Computed values

We ran r2SCAN+rVV10 on monoclinic TaRbOCl₄ [P2/c] and found that its magnetic moment is 0.0 μB/atom. We ran DD-r2SCANH with spin-orbit coupling on orthorhombic Sr₂OI₂ [Ibam] and found that its calculated electronic band gap is 5.2 eV. We ran r2SCAN meta-GGA on rhombohedral AgTaO₃ (silver tantalate) [R3̄c] and found that its average volume per atom is 12 Å3/atom. In the lab, AgTaO3 (R3c) shows a volume of 12.10 Å³/atom (diffraction). We ran r2SCAN meta-GGA on Cs4LuSc3O8 [P63/mmc] and found that its average volume per atom is 17 Å3/atom. When orthorhombic CrSeCl [Pmmn] is calculated with r2SCAN meta-GGA, the effective electron mass m_n* in the direction of lowest mass is 0.23 m0, the m*_e along the heaviest axis is 14.05 m0, the electron DOS mass is 2.08 m0, the vertical energy gap from the conduction band edge to the next band up is 0.19 eV, the smallest splitting between the lowest and next conduction bands near the conduction band minimum is 0.00 eV and the lowest hole effective mass in any crystal direction is 0.27 m0. We ran DFT (PBEsol) on orthorhombic Co₂CrWB₂ [Pmn2₁] and found that its average volume per atom is 9 Å3/atom. When rhombohedral TiScH₃ [R3m] is calculated with r2SCAN meta-GGA, the density is 3.36 g cm⁻³, the decomposition energy ΔE_d (compound minus competing phases) is 67 meV per atom, the cohesive energy of the solid is 3.69 eV atom⁻¹ and the DOS at the Fermi level is 0.35 per eV per atom. When monoclinic OsLa₄I₄ [C2/c] (temperature: 300) is calculated with Boltzmann equation in PET-MAD, on a structure that the potential relaxed and DFT didn't, the isotropic average of the lattice thermal conductivity κ_l at 300 K from MLP-based BTE calculations is 0.30 W/(m K), the κ_L along the highest-κ_L direction (BTE, MLIP, 300 K) is 0.43 W/(m K), the min. principal κ_L (300 K, BTE, MLIP) is 0.23 W/(m K), the lattice thermal conductivity anisotropy ratio κ_max/κ_min at 300 K (BTE, machine-learned potential) is 1.85, the κ_L,avg (300 K, isotopically pure, BTE, MLIP) is 0.30 W/(m K) and the mean frequency-normalised phonon linewidth at 300 K from MLIP-based Boltzmann transport is 6.4 %. We ran DFT (PBEsol) on MgNi2P2 [I4/mmm] and found that its phonon-limited resistivity along the most conductive direction at 300 K is 10.98 μΩ cm, its maximum-to-minimum directional resistivity ratio is 1.83, its Ziman resistivity ρ_e-ph at T = 77 K is 2.28 μΩ cm, its phonon-limited temperature coefficient of resistivity α (300 K) is 0.38 % per K, its Drude transport lifetime τ_tr at T = 300 K is 12.2 fs and its Drude plasma frequency ω_p from PBEsol is 5.06 eV. We ran r2SCAN meta-GGA on CsScCl3 [P63/mmc] and found that its density is 3.25 g cm⁻³ and its cohesive energy of the solid is 4.02 eV atom⁻¹. We ran r2SCAN, of the electrons alone, at long wavelengths on monoclinic TiCa₂GeO₆ [P2₁/c] and found that its refractive index n is 2.195 and its birefringence is 0.054. When rhombohedral SbF₃ (antimony trifluoride) [R3̄] is calculated with r2SCAN+D4, the average volume per atom is 17 Å3/atom. Measurements on SbF3 (Ama2) find a volume of 16.76 Å³/atom (diffraction). When orthorhombic ordered MnSe₀.₅S₀.₅ [Pmmn] is calculated with r2SCAN meta-GGA, the calculated electronic band gap is 1.1 eV. When hexagonal WTiC₂ [P6₃/mmc] (wavelength: 633, thickness: 10) is calculated with r2SCAN, from the optical spectrum, the plasma frequency of the Drude term is 1.91 eV. We ran r2SCAN+rVV10 on cubic PbZr [Fm3̄m] and found that its average volume per atom is 26 Å3/atom. When K2Na3Au5H15 [I4/mmm] is calculated with r2SCAN meta-GGA, the magnetic moment is 0.0 μB/atom.